Calculated properties

At the PBEsol level, tetragonal Fe1 Ir1 Si2 Y1 (No. 119) (-1% (001) biaxial strain) shows a density of states within about 0.2 eV of the Fermi level of 0.503 states/eV per atom, an energy relative to the unstrained cell of 3.331 meV/atom and a mean in-plane stress, positive in tension of -3.295 GPa.

At the LDA level, tetragonal Pt5 Rh3 (No. 119) shows a density of states within about 0.2 eV of the Fermi level of 1.840 states/eV per atom.

According to r²SCAN, trigonal Co5 Ir2 Pt3 (No. 156) (+0.75% (0001) biaxial strain) has a density of states within about 0.2 eV of the Fermi level of 0.946 states/eV per atom, a spin polarisation near the Fermi level of -35.71 %, a largest spin moment on one atom of 2.062 μB and a mean in-plane stress, positive in tension of 3.270 GPa.

Experimentally, CrB2 (P6/mmm) has an ordered moment of 0.5 μB (for Cr, in a cycloidal order, by neutron scattering, on a very thin sample). At the LDA level, AlB2-type chromium diboride shows a density of states within about 0.2 eV of the Fermi level of 0.827 states/eV per atom, a mean Fermi velocity of 2.963 10⁵ m/s, a largest spin moment on one atom of 0.000 μB and a spin polarisation near the Fermi level of 58.04 %.

At the PBEsol level, ZrCoSn (P-62m) (remark: doubtful: the average over energy may be far from the value at the Fermi level itself, and can even change the other way) shows a density of states within about 0.2 eV of the Fermi level of 0.335 states/eV per atom.

According to r²SCAN-L, tetragonal Co1 Pt4 (No. 139) has a density of states within about 0.2 eV of the Fermi level of 1.325 states/eV per atom, a spin polarisation near the Fermi level of -21.51 % and a largest spin moment on one atom of 2.063 μB.

At the rev-vdW-DF2 level, tetragonal C1 Ga2 Hf6 (No. 123) shows a density of states within about 0.2 eV of the Fermi level of 0.764 states/eV per atom.

At the AM05 level, orthorhombic C2 Hf1 Zr2 (No. 71) shows a density of states within about 0.2 eV of the Fermi level of 0.447 states/eV per atom.

According to r²SCAN+D3(BJ), cubic Cu5 Ti1 (No. 216) (ε = +1.5% along [110], all other strain components zero) has a density of states within about 0.2 eV of the Fermi level of 0.665 states/eV per atom, an energy relative to the unstrained cell of 2.250 meV/atom and a uniaxial stress, positive in tension of 3.874 GPa.

At the r²SCAN level, tetragonal Ge2 Mg1 (No. 136) shows a density of states within about 0.2 eV of the Fermi level of 0.403 states/eV per atom.

According to r²SCAN+D3(BJ), monoclinic Nb1 S1 Se5 Sn2 (No. 8) has a density of states within about 0.2 eV of the Fermi level of 0.211 states/eV per atom.

At the r²SCAN level, tetragonal Al1 Mn3 Nb2 (No. 123) (with the lattice vectors of V2Mn3Al) shows a density of states within about 0.2 eV of the Fermi level of 0.752 states/eV per atom, a spin polarisation near the Fermi level of -12.87 % and a largest spin moment on one atom of 2.665 μB.